| Crystal | Symmetry | System | Functional | Remark | Result | measured |
|---|---|---|---|---|---|---|
| rhombohedral hafnium tantalum tungsten carbide HfTa2WC4 | R3m, No. 160 | -3% biaxial strain in the (0001) plane, other dimensions held | r²SCAN | - | calculated energy band gap 0.00 eV | - |
| Mo4S5Se3 | Pm | - | GFN1-xTB (tight binding) | doubtful: it relaxed to a cell whose proportions differ from the given one's by over 8% | atomic volume 18.8 Å^3/atom | - |
| monoclinic magnesium cadmium zinc selenide MgCdZn2Se4 | Pm, No. 6 | - | HSE06@PBE | - | calculated energy band gap 1.97 eV | - |
| tetragonal Cr-Co-Pd compound Cr2CoPd | P4/mmm, No. 123 | - | PET-OMat-S (machine-learned potential) | without LO-TO splitting | highest-frequency Γ mode without LO–TO splitting 281 cm-1 | - |
| rhombohedral Bi2Se3 | - | - | PBE+D3(BJ) | without LO-TO splitting | highest-frequency Γ mode without LO–TO splitting 178 cm-1 | highest zone-centre phonon 174.5 cm⁻¹ (single crystal, Raman scattering) |
| PbGeAs2 | - | 2D sheet, on the lattice of PbSiAs2 | rSCAN | doubtful | VBM depth below vacuum 3.96 eV | - |
| Mg2Pd3O8 | P63mc | +3.38% shear strain between [1-100] and [0001] | GGA-PBEsol | doubtful: the k-points may have missed a band edge, or a crossing of bands | me* 1.46 mₑ | - |
| orthorhombic Nb2Mo2Ge3Si5 | Amm2, No. 38 | - | optB88-vdW | - | calculated energy band gap 0.00 eV | - |
| MoO2Br2 | - | 2D sheet, -0.5% biaxial strain in its plane | GGA-PBE | - | average nearest-neighbor distance 2.034 Å; height difference Δz between the highest and lowest atoms 4.851 Å | - |
| NaLaTa2O7 | P4/mmm | - | SevenNet-l3i5 (machine-learned potential) | - | atomic volume 15.3 Å^3/atom | - |
| tetragonal Cu-In compound CuIn | P4/mmm, No. 123 | - | SevenNet-0 (machine-learned potential) | - | formation energy from the elements 0.11 eV/atom | - |
| cubic Ni-Cu-Al compound NiCu2Al | F-43m, No. 216 | - | GGA-PBEsol | - | DOS near EF (about ±0.2 eV) 0.416 states/eV per atom; ⟨vF⟩ 7.896 10⁵ m/s | - |